| formula | space group | case | theory | remark | result | experimental value |
|---|---|---|---|---|---|---|
| ordered In₀.₁₂₅Ga₀.₅Al₀.₃₇₅N | Cm, monoclinic | +2% uniaxial strain along [001] | SevenNet-0 (machine-learned potential) | - | strain-induced change in total energy 3.497 meV atom⁻¹; uniaxial stress (tension positive) 4.791 GPa | - |
| Ta1 W1 | Cmmm, orthorhombic | -1.2% biaxial strain in the (100) plane | GGA-PBE | without LO-TO splitting | highest-frequency Γ mode without LO–TO splitting 196 cm-1 | - |
| ordered W₀.₅Mo₀.₅STe | P3m1, trigonal | +6.75% shear strain between [1-100] and [11-20] | rev-vdW-DF2 | - | mean nearest-neighbour (NN) spacing 2.508 Å; shortest S nearest-neighbour distance 2.409 Å; first-shell S bond distance (max.) 2.464 Å | - |
| Mg1 O7 Zn6 | Imm2, orthorhombic | +1% biaxial strain in the (001) plane | GGA-PBE | - | mh* (harmonic average over directions) 0.528 m_0; strain-induced change in total energy 0.715 meV atom⁻¹; average in-plane stress (σxx + σyy)/2 (tensile > 0) 0.954 GPa | - |
| TiTaCo3Al3 | Pmm2 | - | GGA-PBEsol | - | calculated band gap 0.00 eV | - |
| Co1 Fe7 | P2/m, monoclinic | - | GGA-PBEsol | - | volume per atom 10.9 Å³ per atom | - |
| Ca1 H1 I1 | - | 2D form | GGA-PBEsol | - | me* 0.45 m_0 | - |
| zinc-blende ZnO | - | +3.6% shear strain between [001] and [110] | MACE-MPA-0 (machine-learned potential) | - | strain-induced change in total energy 3.279 meV atom⁻¹; shear stress τ 2.365 GPa | - |
| CsMn2P2 | I4/mmm | spins alternating (110) planes | GGA-PBEsol | - | magnetic moment 0.00 Bohr magnetons per atom | - |
| chalcopyrite ZnGeSb₂ | I4̄2d, tetragonal | - | GGA-PBE | - | volumetric mass density 5.354 g/cm3; mean nearest-neighbour (NN) spacing 2.670 Å; length of lattice vector a 6.198 Å; c-axis length 12.32 Å; average of the 4 shortest interatomic distances from the Ge site 2.695 Å | - |
| Hf5ZrN6 | P-3m1 | - | GGA-PBE | - | heat of formation -1.76 eV/atom | - |
| Pt1 S8 Sn3 | R3̄m, rhombohedral | +1.6% biaxial strain in the (0001) plane | PET-OMAD-S (machine-learned potential) | - | lowest zone-centre optic mode frequency (negative when imaginary) 59.24 cm-1 | - |
| ordered Hf₀.₅Ti₀.₅O₂ | I4̄m2, tetragonal | -1% biaxial strain in the (001) plane | GGA-PBEsol | without LO-TO splitting | highest-frequency Γ mode without LO–TO splitting 706 cm-1 | - |
| ferroelectric LiTaO₃ | R3c, rhombohedral | - | GGA-PBEsol | - | length of lattice vector a 5.139 Å; c-axis length 13.77 Å; volumetric mass density 7.463 g/cm3; mean nearest-neighbour (NN) spacing 1.944 Å | a = 5.153, c = 13.767 Å (powder XRD), density 7.45 g/cm³ (3m, single crystal) |
| wurtzite SiGe | P63mc | +2.4% uniaxial strain along [11-20], other dimensions held | HSE06 | - | calculated band gap 0.76 eV | Si0.5Ge0.5 (alloy, amorphous): optical gap 1.43 eV (film, hydrogenated a-Si,Ge:H, about 50 at.% Ge, magnetron sputtered, Tauc plot) |
| ilmenite CdTiO3 | R-3 | -2% biaxial strain in the (0001) plane | GGA-PBEsol | without LO-TO splitting | highest-frequency Γ mode without LO–TO splitting 698 cm-1 | unstrained CdTiO3 (R-3): highest zone-centre phonon 694 cm⁻¹ (powder, Raman spectroscopy) |
| Bi1 Li1 O3 | R3̄c, rhombohedral | at 8 GPa | revTPSS | - | calculated direct band gap 1.137 eV | Bi1 Li1 O3 (Pccn) at ambient pressure: optical gap 1.7 eV (diffuse reflectance) |
| Ag3Bi | Pm-3m | - | LDA | - | volume per atom 18.9 Å³ per atom | - |
| Tl6VNbO8 | Amm2 | +0.8% biaxial strain in the (001) plane | GGA-PBE | - | length of lattice vector a 11.21 Å; lattice parameter b 8.511 Å; c-axis length 7.352 Å; volumetric mass density 7.090 g/cm3; mean nearest-neighbour (NN) spacing 2.096 Å; shortest Tl nearest-neighbour distance 2.484 Å | - |
| ordered Hf₀.₅Ti₁.₅CN | Pmm2, orthorhombic | - | PET-OMat-S (machine-learned potential) | - | volume per atom 10.5 Å³ per atom | - |
| Cd1 Mo1 O6 Te1 | P4̄2₁m, tetragonal | +1.2% biaxial strain in the (001) plane | rev-vdW-DF2 | - | me* 1.69 m_0 | - |
| Ga1 In1 O3 | Cm, monoclinic | +2% uniaxial strain along [010], other dimensions held | GGA-PBEsol | - | mean nearest-neighbour (NN) spacing 1.963 Å; shortest Ga nearest-neighbour distance 1.888 Å; first-shell Ga bond distance (max.) 2.112 Å | - |
| Ca1 Ge1 O6 Ti2 | Fm3̄m, cubic | at 6 GPa | GGA-PBEsol | - | me* 0.54 m_0 | - |
| Hg4ZnSe5 | R3m | +1% uniaxial strain along [0001] | GGA-PBE | - | volume per atom 29.7 Å³ per atom | - |